* Nb3WO8 (C2/m), uniaxially strained by +1.5% along [010]: PBE average volume per atom 11.9 Å³ per atom
* SrLaFeTiO6 (F-43m), uniaxially strained by -1.5% along [111]: CHGNet 0.3.0 (machine-learned potential) average volume per atom 12.3 Å³ per atom
* rock-salt sodium fluoride (Fm-3m), under 6 GPa: r2SCAN+rVV10 average volume per atom 10.9 Å³ per atom [experimental value: NaF (Fm-3m) at ambient pressure: volume = 12.44 Å³/atom (303 K, diffraction)]
* CaPbTi2O6 (P4/mmm), at 4 GPa: MACE-MPA-0 (machine-learned potential) average volume per atom 11.9 Å³ per atom
* Li3N (trilithium nitride) (P6/mmm), uniaxially strained by +1% along [0001]: PET-MAD-S 1.6 (machine-learned potential) average volume per atom 11.0 Å³ per atom [experimental value: unstrained Li3N (P6/mmm): volume = 11.36 Å³/atom (diffraction)]
* NiCuAl2 (P-6m2): EAM (force field) (remark: doubtful: it relaxed to a cell whose proportions differ from the given one's by over 8%) average volume per atom 14.1 Å³ per atom
* HfSSe (P3m1): rev-vdW-DF2 average volume per atom 23.4 Å³ per atom
* ScIn2GaO6 (R3), (0001) biaxial strain, ε = -1%: PBE average volume per atom 12.0 Å³ per atom
* WMn2Al (Fm-3m): PW91 average volume per atom 12.8 Å³ per atom
* SnGeSi2O8 (Immm), uniaxially strained by +2% along [100]: CHGNet 0.3.0 (machine-learned potential) average volume per atom 9.6 Å³ per atom
* ordered GaP0.2As0.8 (R3m), (0001) biaxial strain, ε = +1%: PET-OMat-S (machine-learned potential) average volume per atom 23.6 Å³ per atom
* InNbCGe (R3m): PBE average volume per atom 19.6 Å³ per atom
* FeCoNi2B4 (Cm): MACE-MPA-0 (machine-learned potential) average volume per atom 7.9 Å³ per atom
* W2MoO9 (Cmmm): PET-MAD-S 1.6 (machine-learned potential) average volume per atom 14.9 Å³ per atom
* MoNb2N3 (C2/m): PBEsol average volume per atom 10.4 Å³ per atom
* InGaAl4N6 (P3m1): SevenNet-0 (machine-learned potential) average volume per atom 11.7 Å³ per atom